Simulation summary

With DFT (PBEsol), we obtain for Sn substituting for In in Y2ScInN4 in C2/m (1 in 4) an a-axis length of 10.92 Å, a lattice parameter b of 3.334 Å, a c lattice constant of 5.796 Å, an average nearest-neighbor distance at the 6-coordinate dopant site of 2.293 Å and a ΔV/V (per-atom volumes) of -0.518 %.
With DFT (PBEsol), we obtain for ordered CdTe0.25Se0.75 in P-43m an a-axis length of 6.173 Å.
With DFT (PBEsol), we obtain for Na2LiSbO4 in P-6m2 an a-axis length of 3.611 Å, a c lattice constant of 9.247 Å, a ρ of 3.796 g/cm³, an average nearest-neighbor distance ⟨d_NN⟩ of 2.069 Å and a closest atom–atom distance of 1.865 Å.
With DFT (PBEsol), we obtain for InAl3O6 in R3 an a-axis length of 4.964 Å and a c lattice constant of 13.32 Å.
With DFT (PBE), we obtain for a substitutional Ag impurity (Ag_Fe) in bcc Fe (site fraction 1/32) an a-axis length of 2.856 Å, an average nearest-neighbor distance at the 8-coordinate dopant site of 2.556 Å and a ΔV/V (per-atom volumes) of 2.769 %.
With r2SCAN meta-GGA, we obtain for Se substituting for Sb (next to 1 Si) in Sr3Si2Sb4 in C2/c (1 in 16) an a-axis length of 9.707 Å, a lattice parameter b of 18.12 Å, a c lattice constant of 7.919 Å, an average distance from the dopant atom to the nearest neighboring atom of 2.409 Å and a ΔV/V (per-atom volumes) of -1.372 %.
Calculations on N substituting for O in HfSiO4 in I41/amd (1 in 24) with DFT (PBE) yield an a-axis length of 6.659 Å, a c lattice constant of 6.028 Å, an average distance from the dopant atom to the nearest neighboring atom of 1.718 Å and a ΔV/V (per-atom volumes) of 0.635 %.
With DFT-LDA, we obtain for La3YO6 in P3m1 an a-axis length of 3.823 Å and a c lattice constant of 11.77 Å.
With r2SCAN+rVV10, we obtain for rhombohedral graphite (C) in R-3m an a-axis length of 2.457 Å and a c lattice constant of 10.03 Å. Experimentally, it has a = 2.46, c = 10.06 Å (graphite, rhombohedral).
With PBE+D3(BJ), we obtain for NbWS4 in Cm an a-axis length of 11.91 Å, a lattice parameter b of 3.229 Å, a c lattice constant of 5.610 Å, a ρ of 6.316 g/cm³, an average nearest-neighbor distance ⟨d_NN⟩ of 2.417 Å and a conventional-cell β of 99.19 degrees.
With r2SCAN+D3(BJ), we obtain for TaMoS4 in Pmmn an a-axis length of 3.256 Å, a lattice parameter b of 12.18 Å and a c lattice constant of 5.645 Å.
With DFT (PBEsol), we obtain for FeCo3Si4 in R3 an a-axis length of 6.222 Å, a c lattice constant of 7.600 Å, a ρ of 6.745 g/cm³, an average nearest-neighbor distance ⟨d_NN⟩ of 2.286 Å and a mean separation ⟨d⟩ between iron and its 13 closest neighbors of 2.517 Å.
Calculations on a Hg-on-In substitution (Hg_In) in delafossite CuInO2 in R-3m (site fraction 1/7) with DFT (PBEsol) yield an a-axis length of 3.326 Å, a c lattice constant of 17.34 Å, an average nearest-neighbor distance at the 6-coordinate dopant site of 2.362 Å and a ΔV/V (per-atom volumes) of 1.544 %.
Calculations on NbSi2C3 in P3m1 with r2SCAN meta-GGA yield an a-axis length of 3.160 Å and a c lattice constant of 8.076 Å.
With r2SCAN meta-GGA, we obtain for InP3 in R-3m an a-axis length of 7.478 Å and a c lattice constant of 10.11 Å. When InP3 (R-3m) is measured, a = 7.449, c = 9.885 Å (X-ray diffraction).
With DFT (PBE), we obtain for a Cl-on-S substitution (Cl_S) (3-fold site) in Mo6SnS8 in R-3 (site fraction 1/16) an a-axis length of 9.277 Å, a c lattice constant of 11.50 Å, an average nearest-neighbor distance at the 3-coordinate dopant site of 2.464 Å and a ΔV/V (per-atom volumes) of 0.721 %.
With DFT (PBEsol), we obtain for a Ga-on-Fe substitution (Ga_Fe) in Fe2CoPd in P4/mmm (site fraction 1/16) an a-axis length of 2.698 Å, a c lattice constant of 6.679 Å, an average nearest-neighbor distance at the 13-coordinate dopant site of 2.645 Å and a ΔV/V (per-atom volumes) of 0.374 %.
With DFT (PBEsol), we obtain for a W-on-Ti substitution (W_Ti) (site 2 of 2) in HfTi2VO8 in Pm (site fraction 1/4) an a-axis length of 6.174 Å, a lattice parameter b of 3.878 Å, a c lattice constant of 8.821 Å, an average nearest-neighbor distance at the 5-coordinate dopant site of 1.905 Å and a ΔV/V (per-atom volumes) of 2.810 %.
With PBE+D3(BJ), we obtain for 1T'-TaTe2 an a-axis length of 14.49 Å, a lattice parameter b of 3.605 Å and a c lattice constant of 9.250 Å. As measured, it has a = 14.76, b = 3.63, c = 9.32 Å (X-ray diffraction at room temperature, on the paper's own axes).
Calculations on Rb2Sb2Al2O7 in P-3m1 with DFT (PBE) yield an a-axis length of 5.749 Å, a c lattice constant of 8.617 Å, a ρ of 3.907 g/cm³, an average nearest-neighbor distance ⟨d_NN⟩ of 2.004 Å and a mean separation ⟨d⟩ between antimony and its 3 closest neighbors of 1.978 Å.
With r2SCAN meta-GGA, we obtain for a Hg-on-Li substitution (Hg_Li) in ferroelectric LiTaO3 (site fraction 1/14) an a-axis length of 5.201 Å, a c lattice constant of 13.83 Å, an average nearest-neighbor distance at the 6-coordinate dopant site of 2.559 Å and a ΔV/V (per-atom volumes) of 2.680 %.
With DFT (PBEsol), we obtain for Li11Mg in P-6m2 an a-axis length of 3.051 Å and a c lattice constant of 30.66 Å.
Calculations on Si2CGe in R3m with DFT (PBE) yield an a-axis length of 3.459 Å, a c lattice constant of 17.95 Å, a ρ of 3.773 g/cm³, an average nearest-neighbor distance ⟨d_NN⟩ of 2.050 Å and a closest atom–atom distance of 1.918 Å.
Calculations on an atomically thin sheet of ordered GaSe0.5S0.5 with DFT (PBE) yield an a-axis length of 3.732 Å, a lattice parameter b of 6.457 Å and a thickness t measured between outermost atomic centres of 4.930 Å.